Task: estimate the GGA-PBEsol result for Heusler LuPd2Sn.
Answer: volume 18 A^3/atom
In the lab, it shows a volume of 18.34 Å³/atom (diffraction).

Task: estimate the GGA-PBEsol result for hexagonal Mg1 Na1 P1 (space group P-6m2, hexagonal).
Answer: volume 24 A^3/atom

Q: What does r2SCAN+rVV10 give for monoclinic Fr1 Ga1 S2 (space group C2/c, monoclinic)?
A: The volume is 31 A^3/atom.

Task: estimate the HSE03 result for monoclinic Ca1 Ni4 O4 S4 (space group C2/m, monoclinic).
Answer: volume 14 A^3/atom